First-principles data

Formula & Space group & System & Method & Remark & Result & experimental value \\
\hline
Sn2MnSbO8 & No. 65 & neutral Sb-on-Sn antisite defect (Sb_Sn), 24 atoms/cell & AM05 & - & density of states within about 0.4 eV of the Fermi energy 0.146 states/eV per atom; electron spin polarization in an energy window around EF 88.49 %; total spin magnetic moment of the cell 8.85 Bohr magnetons; max. atomic spin moment ms 4.012 Bohr magnetons & - \\
CsCl-type AlFe & - & Au-on-Fe substitution (Au_Fe), substituted fraction x = 1/16 & DFT-r2SCAN & doubtful: the cells may be in different spin or electronic states, so their differences needn't come from the stated change & density of states within about 0.4 eV of the Fermi energy 0.749 states/eV per atom; electron spin polarization in an energy window around EF -49.35 %; total spin magnetic moment of the cell 17.36 Bohr magnetons; max. atomic spin moment ms 2.118 Bohr magnetons & - \\
VNb2Hf2C5 & No. 160 & - & SCAN+rVV10 & - & density of states within about 0.4 eV of the Fermi energy 0.324 states/eV per atom & - \\
Cr5Nb3N4 & No. 99 & Ti-on-Cr substitution (Ti_Cr) (site 2 of 5), substituted fraction x = 1/20 & DFT-r2SCAN & doubtful & density of states within about 0.4 eV of the Fermi energy 0.326 states/eV per atom; electron spin polarization in an energy window around EF -18.63 %; total spin magnetic moment of the cell 6.269 Bohr magnetons; max. atomic spin moment ms 2.503 Bohr magnetons & - \\
Sn5Si2Ge7 & No. 160 & - & HISS & - & density of states within about 0.4 eV of the Fermi energy 0.032 states/eV per atom & - \\
V2TiTa3C6 & No. 156 & Ge-on-C substitution (Ge_C) (site 2 of 6), substituted fraction x = 1/24 & r2SCAN+rVV10 & doubtful: the cells may differ in a second way, such as a distortion that only some of them made, so their differences needn't come from the stated change & density of states within about 0.4 eV of the Fermi energy 0.369 states/eV per atom & - \\
Si2GeSn & Pmm2 & neutral Sn vacancy (next to 2 Ge and 2 Sn), 32-atom cell & DFT-r2SCAN & - & density of states within about 0.4 eV of the Fermi energy 0.162 states/eV per atom & - \\
Rh4YGe2 & No. 136 & - & r2SCAN+SOC & - & density of states within about 0.4 eV of the Fermi energy 0.628 states/eV per atom & - \\
Pd9ZrLa2 & No. 123 & neutral Pd interstitial (Pd_i), 24 atoms/cell & DFT-PBEsol & - & density of states within about 0.4 eV of the Fermi energy 0.238 states/eV per atom & - \\
Fe3Pt & Pm-3n & - & DFT-r2SCAN & - & density of states within about 0.4 eV of the Fermi energy 0.503 states/eV per atom; electron spin polarization in an energy window around EF -49.90 %; max. atomic spin moment ms 2.960 Bohr magnetons & Fe3Pt (Pm-3m): ordered moment 2.7 μB (for Fe) \\
β-MoB2 & No. 166 & Mg-on-Mo substitution (Mg_Mo), substituted fraction x = 1/8 & AM05 & - & density of states within about 0.4 eV of the Fermi energy 0.235 states/eV per atom & - \\
PuSrO4 & No. 166 & - & PBEsol+U & doubtful & density of states within about 0.4 eV of the Fermi energy 0.253 states/eV per atom; electron spin polarization in an energy window around EF 93.36 % & - \\
omega-Ti & - & substitutional As impurity (As_Ti) (11-fold site), substituted fraction x = 1/36 & mBEEF & - & density of states within about 0.4 eV of the Fermi energy 1.065 states/eV per atom & - \\
NbSe2 & Cmcm & - & rev-vdW-DF2 & - & density of states within about 0.4 eV of the Fermi energy 0.743 states/eV per atom & - \\
MgRh2PdB & P2/m & Cu substituting for Pd, 1 in 6 & r2SCAN+SOC & - & density of states within about 0.4 eV of the Fermi energy 0.691 states/eV per atom & - \\
AlPtO4 & No. 47 & - & BEEF-vdW & - & density of states within about 0.4 eV of the Fermi energy 0.554 states/eV per atom & - \\
SrMg2SnSi & I4mm & Ga substituting for Sn, 1 in 5 & AM05 & - & density of states within about 0.4 eV of the Fermi energy 0.362 states/eV per atom & - \\
MoTiZr3C5 & No. 8 & neutral vacant C site (Va_C) (site 2 of 5), 30 atoms/cell & DFT-HSE06 & - & density of states within about 0.4 eV of the Fermi energy 0.251 states/eV per atom & - \\
Ti5GaSb2 & I4/mcm & neutral Sb vacancy, 32-atom cell & DFT-r2SCAN & - & density of states within about 0.4 eV of the Fermi energy 0.882 states/eV per atom & - \\
RhIr5Hf6 & No. 2 & neutral Hf interstitial (Hf_i), 24 atoms/cell & optB88-vdW & - & density of states within about 0.4 eV of the Fermi energy 0.517 states/eV per atom & - \\
Y2PTe & P63/mmc & Ta substituting for Y, 1 in 16 & DFT-PBEsol & - & density of states within about 0.4 eV of the Fermi energy 0.377 states/eV per atom & - \\
TiSTe & No. 10 & Se-on-Te substitution (Se_Te), substituted fraction x = 1/8 & r2SCAN+D3(BJ) & - & density of states within about 0.4 eV of the Fermi energy 0.353 states/eV per atom & - \\
Ir2AuZn4 & Cmmm & - & r2SCAN+D3(BJ)-ATM+SOC & - & density of states within about 0.4 eV of the Fermi energy 0.306 states/eV per atom & - \\
GaNb5Sb2 & No. 15 & neutral Sb-on-Ga antisite defect (Sb_Ga), 32 atoms/cell & DFT-PBEsol & - & density of states within about 0.4 eV of the Fermi energy 0.587 states/eV per atom & - \\